MACE-MPA-0 (machine-learned potential) gives As2HfLa (space group #166) a volume of 23.9 Å³ per atom.
revM11 gives CsRbSe (space group #131) a calculated band gap of 5.78 eV.
HISS predicts that Cu2LaSi (space group #166) (remark: without LO-TO splitting) has a highest zone-center phonon of 320 cm⁻¹.
DFT-PBEsol predicts that Al2Ga2P3Sb (space group #5) has a hole mass (harmonic mean over directions) of 0.231 m_e, a shear modulus (Hill average) of 43.01 GPa, a Young's modulus (Hill average) of 108.4 GPa, a Poisson's ratio (Hill average) of 0.260 and a Vickers hardness (empirical estimate) of 6.494 GPa.
PET-MAD-S 1.6+D3(BJ) (machine-learned potential) predicts that Cd3SeTe5Zn3 (space group #156) (+2% strain applied along the [0001] axis) has a volume of 30.4 Å³ per atom.
r²SCAN+D3(BJ)-ATM predicts that 2H-tantalum diselenide (space group #194) (under +3.38% shear between [1-100] and [0001]) has a density of states within about 0.2 eV of the Fermi level of 0.783 states/eV per atom, an energy relative to the unstrained cell of 0.624 meV/atom and a shear stress of 0.249 GPa.
DFT-r2SCAN predicts that AlC2Nb2Ti (space group #156) has a volume of 13.2 Å³ per atom.
r²SCAN-L gives AlGaNSb (space group #156) a formation energy of -0.37 eV per atom.
RS-DDH gives H6LiNa2Rh (space group #164) (ε_biax = -0.8% in the (0001) plane) a calculated band gap of 5.27 eV.
PET-MAD-S 1.6 (machine-learned potential) predicts that AgGaSe2 (space group P-4m2) has a volume of 24.8 Å³ per atom. In experiments on AgGaSe2 (I-42d), the volume is 24.26 Å³/atom (diffraction).
BEEF-vdW predicts that Br2CdF2Rb2 (space group #139) has a lowest optical phonon at the zone centre (negative if imaginary) of 43.68 cm⁻¹.
DFT (LDA) gives Sb4Se3 (space group Pnma) a volume of 28.3 Å³ per atom.